compound & symmetry & observed & theory & result \\
\hline
SrCaLa$_{2}$Ni & P4/mmm & - & r2SCAN & field gradient Vzz (Ni) -11.0 ×10²¹ V/m²; field gradient's asymmetry (Ni) 0.00; quadrupole coupling size (Ni) 42.9 MHz; highest NQR line (Ni) 21.4 MHz \\
Na$_{2}$Ba$_{2}$SrAl$_{4}$F$_{20}$ & P2$_{1}$/c & - & r2SCAN & field gradient Vzz (Na) -1.51 ×10²¹ V/m²; field gradient's asymmetry (Na) 0.72; quadrupole coupling size (Na) 3.81 MHz; highest NQR line (Na) 2.06 MHz; field gradient Vzz (Ba) 8.18 ×10²¹ V/m²; field gradient's asymmetry (Ba) 0.49 \\
LiTlThTe$_{3}$ & Cmcm & - & r2SCAN+rVV10 & volume 33.1 Å³ per atom \\
Zr$_{10}$RhSb$_{5}$ & I422 & - & r2SCAN & states at the Fermi level 0.65 per eV per atom \\
HgTl4OSe & P21/m & - & r2SCAN+rVV10 & field gradient Vzz (O) 1.35 ×10²¹ V/m²; field gradient's asymmetry (O) 0.96; quadrupole coupling size (O) 0.833 MHz; highest NQR line (O) 0.222 MHz; field gradient Vzz (Se) 3.35 ×10²¹ V/m²; field gradient's asymmetry (Se) 0.79 \\
Ag5Au2 & C2/c & - & r2SCAN & energy of formation -0.05 eV per atom \\
Sr$_{2}$CuWO$_{6}$ & I4/mmm & Sr2CuWO6 (I4/m): ordered moment = 0.57 μB (for Cu, 3 K, high-flux neutron powder diffraction) & HSE06 & sizes of the largest moments within atomic spheres (Cu) 0.79 μB \\
Hf$_{2}$In$_{5}$ & P4/mbm & - & r2SCAN & states at Fermi level with spin-orbit coupling 0.47 per eV per atom \\
CuAg$_{2}$ & I4/mmm & - & r2SCAN & mean Bader charge (Cu) 0.04 e; mean Bader charge (Ag) -0.02 e \\
Li$_{2}$NiP$_{2}$S$_{6}$ & P312 & - & r2SCAN & net moment 0.00 μB per atom \\
Sr$_{6}$Bi$_{2}$AsP & P2$_{1}$/c & - & HSE06 & calculated band gap 1.13 eV \\
Hf$_{5}$Ru$_{3}$ & P4/mmm & - & r2SCAN & elastic constant (C11) 338 GPa; elastic constant (C12) 91.6 GPa; elastic constant (C13) 105 GPa; elastic constant (C33) 264 GPa; elastic constant (C44) 82.0 GPa; elastic constant (C66) 71.7 GPa \\